Calculated properties

Calculations on ordered FrTlI1.5Br0.5 [Pm, #6] ([001] axis strained uniaxially by +1%) with LC-ωPBE yield a calculated minimum direct energy gap of 8.412 eV.
Calculations on Ga2MgTe4 [I-4, #82] with DFT-HSE06 yield a calculated minimum direct energy gap of 2.342 eV.
With optB88-vdW, we obtain for 1T-S2Ta ([11-20] axis strained uniaxially by +1.2%) a wavenumber of the lowest-lying optical phonon at the Brillouin zone centre (negative if imaginary) of 206.2 cm-1.
With PET-OMat-S+D3(BJ) (machine-learned potential), we obtain for YTeBr [P4/nmm] a second-order elastic constant C44 of 23.97 GPa, a VRH Poisson's ratio of 0.312, a longitudinal wave velocity of the polycrystalline aggregate of 3.956 km s⁻¹, a speed of sound (shear waves, polycrystal) of 2.067 km s⁻¹ and a Debye temperature Θ_D from the average sound velocity of 230.0 K.
With DFT-HSE06, we obtain for GaSbSnTe4 [R3m, #160] a calculated VBM–CBM gap of 0.00 eV.
Calculations on ordered Mg0.75Hg0.25S [P-43m, #215] with r²SCAN+D4 yield a calculated VBM–CBM gap of 2.43 eV.
With DFT-PBEsol, we obtain for Al4SiC4 [P63mc] (remark: without LO-TO splitting) a maximum zone-center phonon frequency (no LO-TO splitting) of 888 cm-1.
Calculations on Sc2HfCu [P4/mmm] (-1% uniaxial strain along [001]) with DFT-r2SCAN yield a mean atomic volume of 20.0 Å3/atom.
Calculations on tetragonal GeMn3 [I4/mmm, #139] with WC (remark: not the ground state) yield a magnetization M of 1.19 μB per atom. When it is measured, the saturation moment per atom is 0.23 μB (D0_22, 298 K, composition Mn3.4Ge).
Calculations on Cd2Hg2ZnSe5 [Cm] (-0.75% biaxial strain in the (001) plane) with DFT-PBEsol (remark: without LO-TO splitting) yield a maximum zone-center phonon frequency (no LO-TO splitting) of 210 cm-1.
With DFT-r2SCAN, we obtain for CdNaRbSe2 [I-4m2, #119] an average electron effective mass of 0.21 m₀.
Calculations on CaCd3Zn [I4mm, #107] with DFT-HSE06 (remark: doubtful: it includes the strain energy of another functional's geometry) yield a formation energy per atom of -0.19 eV/atom.
Calculations on hexagonal La2O3 [P-3m1] (-1% uniaxial strain along [1-100]) with vdW-DF-cx yield a mean atomic volume of 16.1 Å3/atom. As measured, unstrained La2O3 (Ia-3) has a volume of 18.62 Å³/atom (diffraction).
With DFT-PBEsol, we obtain for Re2Al [I4/mmm] a density of states within about 0.2 eV of the Fermi energy of 0.454 states/eV per atom, an isotropically averaged Drude plasma energy of 4.876 eV, a bare in-plane plasma frequency ω_p,ab of 5.108 eV, a Drude ħω_p (c-axis component) of 4.375 eV, a bulk resistivity × MFP, directional mean of 11.84 10⁻¹⁶ Ω m² and a ρλ perpendicular to the c-axis of 11.14 10⁻¹⁶ Ω m².
Calculations on Pt2S5SeZr [Cm, #8] with DFT-r2SCAN (remark: doubtful) yield an average electron effective mass of 0.70 m₀.
Calculations on NiAs-type ScTe with SCAN+rVV10 yield a density of states within about 0.2 eV of the Fermi energy of 0.701 states/eV per atom and an average v_F of 3.677 10⁵ m/s.
With DFT-HSE06, we obtain for ordered Cd0.2Zn0.8Se0.8Te0.2 [Imm2, #44] (pressure: 1.5 GPa) a wavenumber of the lowest-lying optical phonon at the Brillouin zone centre (negative if imaginary) of 36.14 cm-1.
Calculations on AgF6PbRb [P312, #149] with SevenNet-0 (machine-learned potential) yield a mean atomic volume of 21.1 Å3/atom.
Calculations on Al6As4PSb [Pmm2, #25] with DFT-PBEsol yield a bulk modulus K of 71 GPa.
Calculations on FeIr2Zr [P4/mmm, #123] with DFT-PBEsol yield a mean atomic volume of 14.6 Å3/atom.
With DFT-r2SCAN, we obtain for Cu2P2Zr [P-3m1, #164] ([0001] axis strained uniaxially by +1.5%) a density of states within about 0.2 eV of the Fermi energy of 0.132 states/eV per atom, an E_strained − E_unstrained of 2.170 meV per atom and a uniaxial stress (tension positive) of 2.919 GPa.
With DFT-PBEsol, we obtain for ordered Cs0.5Rb0.5Li2As0.5P0.5 [Pmm2, #25] a wavenumber of the lowest-lying optical phonon at the Brillouin zone centre (negative if imaginary) of 39.25 cm-1.
With HISS, we obtain for Th3P4-type Hf3N4 ([110] axis strained uniaxially by -3%) a calculated VBM–CBM gap of 2.37 eV. In experiments on unstrained Hf3N4 (I-43d), the band gap is 1.8 eV (at an unstated temperature, by x-ray absorption and emission).
Calculations on AgCuFr2O4 [Amm2, #38] with DFT-r2SCAN yield an average nearest-neighbor distance around Ag (CN = 4) of 1.994 angstrom.